- rhodonite (manganese metasilicate) (P-1): r2SCAN+U (remark: the magnetic order is undecided) largest site-resolved magnetic moment 4.26 Bohr magnetons, net magnetization 0.20 T, energetic preference for ferromagnetism over the lowest-lying alternative ordering -6 meV per magnetic atom
- copper chromium disulfide (CuCrS₂) (R3m): PBE0 largest site-resolved magnetic moment 2.82 Bohr magnetons, net magnetization 0.00 T, energetic preference for ferromagnetism over the lowest-lying alternative ordering -3 meV per magnetic atom [experimental value: ordered moment 2.37 μB (for Cr, by neutron diffraction)]
- TaHf₄ScGe₄ (P4/m): r2SCAN largest site-resolved magnetic moment 0.15 Bohr magnetons, net magnetization 0.05 T, spin polarization ratio at the Fermi energy (absolute value) 12 %
- Al₃Fe₇ (R-3m): r2SCAN largest site-resolved magnetic moment 2.69 Bohr magnetons, net magnetization 1.63 T, spin polarization ratio at the Fermi energy (absolute value) 65 %, energetic preference for ferromagnetism over the lowest-lying alternative ordering 24 meV per magnetic atom